DD-r2SCANH gives YSeF [P63mc] (on the lattice of BiSeF) a theoretical smallest direct gap of 4.691 eV.
MACE-MPA-0 (machine-learned potential) predicts that A15 Mo3Si [Pm-3n] has a formation energy of -0.3 eV/atom. Experiment gives it a formation enthalpy of -125 kJ/mol (give or take 0.016, at 298 K, by combustion calorimetry).